r²SCAN predicts that orthorhombic BaAg₄O₃ [Cmcm, no. 63] has a density of 7.17 g/cm³, an energy above competing phases of 56 meV/atom and a cohesive energy of 3.58 eV/atom.
r²SCAN+U predicts that monoclinic Lu₄Cu₄O₉ [P2₁/m, no. 11] has a formation energy of -2.56 eV/atom.
r²SCAN gives rhombohedral RbSr₂AsI₂ [R3̄m, no. 166] a net magnetic moment of 0.00 μB/atom.
r²SCAN predicts that cubic LiSc₄AlS₈ [F4̄3m, no. 216] has a volume of 20.7 Å³/atom.
HSE06 predicts that orthorhombic bixbyite Mn₂O₃ has a volume of 10.4 Å³/atom. Experiment gives it a volume of 10.44 Å³/atom (diffraction).
r²SCAN gives tetragonal Ba₄MnFeTa₂O₁₂ [P4₂/mmc, no. 131] a bulk modulus of 161 GPa.
r²SCAN gives Mg3Au2Al5 [P21/m] a density of 5.44 g/cm³, an energy above competing phases of 63 meV/atom, a cohesive energy of 3.26 eV/atom and a states at Fermi level of 0.24 per eV per atom.
the RPA on the volume (on r²SCAN's orbitals) gives trigonal Mg₂Ga₂S₅ [P3̄m1, no. 164] a volume by the RPA of 19.93 Å³ per atom.
r²SCAN+rVV10 predicts that triclinic HgThMoSe₆ [P1, no. 1] has an energy above competing phases of 66 meV/atom and a cohesive energy of 4.20 eV/atom.
r²SCAN+rVV10 gives triclinic ZnCO₃·5H₂O [P1, no. 1] a shear modulus of 15 GPa and a Young's modulus of 38 GPa.
r²SCAN+U gives monoclinic Cu₂O(O₂) [P2/c, no. 13] a formation energy of -0.52 eV/atom.
r²SCAN predicts that RuSiO4 [Cmcm] has a volume of 11.0 Å³/atom.
r²SCAN gives triclinic CuGe₂O₅ [P1, no. 1] a net magnetic moment of 0.00 μB/atom.
GGA-PBEsol predicts that cubic LiNbFeGa [F4̄3m, no. 216] has a volume of 12.8 Å³/atom.
r²SCAN+rVV10 gives Ag2ZnSn [P4/mmm] a net magnetic moment of 0.00 μB/atom.
r²SCAN predicts that rhombohedral EuTiCr₃As₅ [R3m, no. 160] has a density of 6.47 g/cm³, a cohesive energy of 3.81 eV/atom and a states at Fermi level of 0.307 per eV per atom.
r²SCAN predicts that trigonal Ga₂GeWN₄ [P3m1, no. 156] has a formation energy of -0.20 eV/atom.
r²SCAN predicts that trigonal FeIn₄Si₅ [P3m1, no. 156] has a formation energy of -0.03 eV/atom.
r²SCAN+U predicts that rhombohedral Fr₂NiFeO₄ [R3̄, no. 148] has a bulk modulus of 67 GPa.
r²SCAN+rVV10 gives V2MoO8 [Pmn21] (no spin) a formation energy of -2.33 eV/atom.
r²SCAN gives triclinic Nb₅N₄ [P1, no. 1] a theoretical band gap of 0.00 eV. As measured, NbN0.8 (alloy, tetragonal, I4/mmm) has a band gap of 0 eV (a metal, no gap).
r²SCAN+rVV10 gives monoclinic WSbO₅ [Pc, no. 7] a net magnetic moment of 0.00 μB/atom.
r²SCAN gives orthorhombic VCr₂Cu [Cmme, no. 67] a net magnetic moment of 0.00 μB/atom.
HSE06 gives orthorhombic CoMnO₃(OH) [Pmn2₁, no. 31] a theoretical band gap of 2.74 eV.